Simulation summary

- hexagonal CdSe, (11-20) face, 6.4 Å film: PBEsol+D3(BJ) (remark: doubtful: it includes the strain energy of another functional's geometry) E_surf 0.60 J/m²
- rhombohedral Li₄AgCuBi₂ (R3m, no. 160), Bi-site Sn (next to 3 Ag, 1 Cu and 10 Li), 25% Sn: LDA (VWN) DOS near EF (about ±0.4 eV) 0.128 states/eV per atom
- trigonal InGaAlP₃ (P3m1, no. 156), (11-20) face, 4.0 Å film: GGA-PBEsol ionisation energy 5.70 eV
- orthorhombic NiCu₃Al₄ (Pmmm, no. 47): RPBE DOS near EF (about ±0.4 eV) 0.212 states/eV per atom
- cubic SrTiO₃ (Pm-3m, no. 221), neutral antisite Ti on the Sr sublattice, 35-atom cell, from the pure elements: SevenNet-0 (machine-learned potential) (remark: doubtful: the cell's symmetry or starting geometry may have kept it from a lower structure) defect formation enthalpy ΔHf 4.52 eV
- 1T-TiSe₂: PBE+D3(BJ) V/N 20.5 Å³/atom; vs observed: volume 21.60 Å³/atom (diffraction)
- rhombohedral TiSnSi₈C₁₀ (R3m, no. 160): GGA-PBEsol (remark: doubtful: the cell and its end members may not have kept one structure) ΔE_mix vs. R3m SnSi₄C₅ and R3m TiSi₄C₅ 3.967 meV atom⁻¹
- orthorhombic PbBr₂ (Cmce, no. 64), freestanding sheet, 4 layers: rev-vdW-DF2 EA 4.54 eV
- Ge7Si (R3m), neutral Ge-on-Si antisite, 32-atom cell: GGA-PBE average outward displacement of the defect's nearest neighbors 0.038 Å, largest host-atom relaxation distance 0.044 Å
- hcp Sr, (10-10) face, 3.6 Å film: optB86b-vdW (remark: doubtful: it includes the strain energy of another functional's geometry) E_surf 0.43 J/m²
- CuBr2 (C2/m), sheet, 3 layers: PBEsol+D3(BJ) work function 5.78 eV
- rhombohedral InScZnO₄ (R3m, no. 160): PBE+rVV10L calculated max. energy gap near EF 1.941 eV, calculated electronic gap between occupied and empty levels 1.941 eV
- orthorhombic GeS (Pnma), sheet, 1 layer: HSE06@PBE calculated band gap 2.29 eV; vs observed: GeS (Pnma): band gap 1.6 eV (nanostructure, 60 layers, absorption edge)
- tetragonal Ti₂Ag (I4/mmm, no. 139): r²SCAN+rVV10 (remark: doubtful: it includes the strain energy of another functional's geometry) E_form -0.04 eV per atom; vs observed: formation enthalpy -6.901 kJ/mol (powder, direct synthesis calorimetry)
- trigonal ordered HgS₀.₅Se₀.₅ (P3m1, no. 156), (11-20) face, 4.3 Å film: RPBE EA 3.64 eV
- monoclinic SnGe₄Se₂Te₃ (Cm, no. 8), (010) face, 4.1 Å film: GGA-PBEsol EA 4.02 eV
- pyrite FeS2 (Pa-3), Mn substituting for Fe, 1 in 8: MACE-MPA-0 (machine-learned potential) substitution energy -0.11 eV
- rhombohedral BiSbTe₃ (R3m, no. 160), freestanding sheet, 1 layer: DFT-LDA hole effective mass (harmonic mean over directions) 0.324 m_0
- SrCu2As2 (I4/mmm), neutral As-on-Cu antisite, 25-atom cell: MS2 DOS near EF (about ±0.4 eV) 0.316 states/eV per atom
- Heusler LiPd2Ge (Fm-3m): PET-OMAD-S (machine-learned potential) V/N 13.4 Å³/atom
- orthorhombic HfVO₄ (Cmmm, no. 65), (010) face, 9.9 Å film: PET-OMat-S (machine-learned potential) E_surf 0.88 J/m²
- clausthalite (PbSe), neutral Se vacancy, 32-atom cell, Se-rich: PET-MAD-S 1.6 (machine-learned potential) defect formation enthalpy ΔHf 2.87 eV
- tetragonal Mn₂Sb (P4/nmm, no. 129), (100) face, 7.7 Å film: DFT-LDA (remark: not the ground state) DOS near EF (about ±0.2 eV) 0.945 states/eV per atom, degree of spin polarisation around EF -15.84 %, largest local spin magnetic moment μ_spin 3.571 μ_B
- GaAlAs2 (Cm), neutral As vacancy (site 1 of 8), 32-atom cell, from the pure elements: GGA-PBE (remark: doubtful: it includes the strain energy of another functional's geometry) defect formation enthalpy ΔHf 2.89 eV